First-principles data

With r2SCAN, we obtain for tetragonal InZn4Ag3Ca2 (P-4m2) a volume of 20.7 Å³ per atom.

With r2SCAN, we obtain for Sc4AgP (F-43m) a volume of 20.4 Å³ per atom.

With r2SCAN+rVV10, we obtain for SrPbSn2Br8 (P2/m) a volume of 35.6 Å³ per atom.

Calculations on monoclinic Sc2Cu2Ge4O13 (P21/m) with r2SCAN+U yield a volume of 12.5 Å³ per atom. Experimentally, it has a volume of 12.42 Å³/atom (diffraction).